{"formula": "aluminum tantalum oxide (AlTaO4)", "sg": "Pbcn", "case": "(0 1 0)-oriented surface, thickness t = 11.3 Å", "xc": "AM05", "EA [eV]": 3.67}
{"formula": "tungsten titanium silicide (WTiSi2)", "sg": "P-6m2", "xc": "LDA", "remark": "doubtful: it includes the strain energy of another functional's geometry", "enthalpy of formation [eV per atom]": -0.33}
{"formula": "NbNiAl2", "sg": "I-4m2", "xc": "PBE", "remark": "without LO-TO splitting", "top zone-centre optical mode [cm^-1]": 361}
{"formula": "Pb2SO", "case": "freestanding sheet", "xc": "PBEsol", "a-axis lattice constant [Å]": 4.493, "mean distance to the closest neighbouring atom [Å]": 2.582, "geometric thickness (center to center of the outermost atoms) [Å]": 2.545, "mean separation ⟨d⟩ between oxygen and its 4 closest neighbors [Å]": 2.582, "mean separation ⟨d⟩ between sulfur and its 4 closest neighbors [Å]": 2.582}
{"formula": "ε-InSe", "sg": "P-6m2", "case": "freestanding sheet, 2-layer", "xc": "PBE+D3(BJ)", "remark": "doubtful", "directionally averaged hole effective mass (harmonic mean) [m₀]": 2.275}
{"formula": "Al4SiO8", "sg": "C2/m", "case": "neutral aluminum self-interstitial, supercell size: 26 atoms", "xc": "mBJ", "highest spin moment of any atom [μ_B]": 0.058}
{"formula": "InGa3N4", "sg": "Pm", "case": "neutral N vacancy (site 3 of 4), 32-atom cell, from the pure elements", "xc": "MACE-MPA-0 (machine-learned potential)", "formation energy E_f [eV]": 2.66}
{"formula": "YSc2N3", "sg": "C2/m", "case": "O substituting for N (site 2 of 2), 1 in 15", "xc": "PBEsol", "remark": "doubtful", "substitution energy E_sub [eV]": -3.35}
{"formula": "ordered Na0.5Li0.5S", "sg": "C2/m", "case": "(0 1 0)-oriented surface, thickness t = 9.2 Å", "xc": "PBEsol", "EA [eV]": 3.62}
{"formula": "BaPtAs", "sg": "P213", "xc": "PBE", "a-axis lattice constant [Å]": 6.822, "density ρ [g cm⁻³]": 8.520, "mean distance to the closest neighbouring atom [Å]": 2.757, "minimum distance between any two atoms [Å]": 2.472, "measured": "a = 6.716 Å (SrSi2-type derivative)"}
{"formula": "Cu3In2AlO6", "sg": "C2/m", "case": "(100) surface, 21.4 Å film", "xc": "PBE", "surface energy [J/m^2]": 1.59}
{"formula": "indium gallium arsenide (In2GaAs3)", "sg": "Cc", "case": "(0 1 0)-oriented surface, thickness t = 19.0 Å", "xc": "HSEsol", "calculated direct gap Eg,dir [eV]": 1.104}
{"formula": "L10 MnGa", "sg": "P4/mmm", "case": "(110) surface, 7.7 Å film", "xc": "PBE", "work function [eV]": 4.49}
{"formula": "barium strontium ruthenium oxide (BaSrRuO4)", "sg": "I4mm", "xc": "MACE-MPA-0 (machine-learned potential)", "volume per atom [A^3/atom]": 15.0}
{"formula": "europium sulfide (EuS)", "sg": "Fm-3m", "case": "(0 0 1)-oriented surface, thickness t = 11.4 Å", "xc": "PBEsol", "surface energy [J/m^2]": 0.59}
{"formula": "ordered HfTe1.5S1.5", "case": "substitutional iodine on the tellurium site (site 3 of 3) in a sheet, biaxial ε∥ = +1%, doping level 1 in 12", "xc": "PBEsol", "remark": "doubtful", "substitution energy E_sub [eV]": -0.23}
{"formula": "Ni-Cu compound NiCu", "sg": "P4/nmm", "case": "(0 0 1)-oriented surface, thickness t = 7.0 Å", "xc": "PBEsol", "work function [eV]": 4.69}
{"formula": "aluminum antimonide (AlSb)", "case": "(1 1 0)-oriented surface, thickness t = 17.4 Å", "xc": "HSE06@PBE", "valence band maximum below the vacuum level [eV]": 5.12, "measured": "ionisation energy = 5.22 eV ((110) face)"}
{"formula": "InGa2N3", "sg": "I-4m2", "case": "neutral Ga vacancy, 30-atom cell, from the pure elements", "xc": "LAK", "remark": "doubtful: it includes the strain energy of another functional's geometry", "formation energy E_f [eV]": 7.33}
{"formula": "sodium gold oxide (Na3AuO)", "sg": "Pm-3m", "xc": "r2SCAN", "volume per atom [A^3/atom]": 18.7}
{"formula": "ZnTiAs2S8", "sg": "C2", "case": "freestanding sheet, 2-layer", "xc": "HSE06", "EA [eV]": 5.25}
{"formula": "aluminum boride (AlB2)", "sg": "P6/mmm", "case": "(11-20)-oriented surface, thickness t = 6.0 Å", "xc": "PBE", "work function [eV]": 4.88}
{"formula": "TeS3", "sg": "Im-3m", "xc": "MACE-MPA-0 (machine-learned potential)", "volume per atom [A^3/atom]": 20.8}
{"formula": "HfZrC2", "sg": "Pmmn", "xc": "LAK", "N(E) within ~0.4 eV of EF [states/eV per atom]": 0.118}
{"formula": "lanthanum iridium phosphide (LaIrP)", "sg": "I4_1md", "case": "(1 1 0)-oriented surface, thickness t = 7.3 Å", "xc": "PBEsol", "mean distance to the closest neighbouring atom [Å]": 2.524, "height difference between the highest and lowest nuclei in the film [Å]": 5.675, "minimum distance between any two atoms [Å]": 2.265}
{"formula": "Heusler TiFe2Sn", "sg": "Fm-3m", "case": "(1 1 0)-oriented surface, thickness t = 8.4 Å", "xc": "PBE", "remark": "doubtful: it includes the strain energy of another functional's geometry", "surface energy [J/m^2]": 2.00}
{"formula": "CsCl-type MnPd", "xc": "r2SCAN", "remark": "not the ground state; doubtful", "average electron speed at the Fermi level [10⁵ m/s]": 5.513}
{"formula": "tin zinc selenide (SnZnSe2)", "sg": "R3m", "case": "freestanding sheet, 1 layer thick", "xc": "HSE06", "calculated bandgap [eV]": 1.96}
{"formula": "In2Ga3As5", "sg": "Cm", "case": "neutral Cu interstitial, 30-atom cell", "xc": "PBE", "maximum host-atom displacement [Å]": 0.086}
{"formula": "aluminum nitride (AlN)", "case": "(10-10)-oriented surface, thickness t = 10.8 Å", "xc": "revTPSS", "EA [eV]": 2.91, "measured": "AlN (P63mc): electron affinity = 1.9 eV"}
{"formula": "NiAs-type PtSn", "sg": "P63/mmc", "xc": "PBE", "N(E) within ~0.4 eV of EF [states/eV per atom]": 0.344}
{"formula": "ordered InTe0.5Se0.5", "sg": "R3m", "case": "freestanding sheet, 2-layer", "xc": "PBE+D3(BJ)", "remark": "doubtful", "valence band maximum below the vacuum level [eV]": 5.06}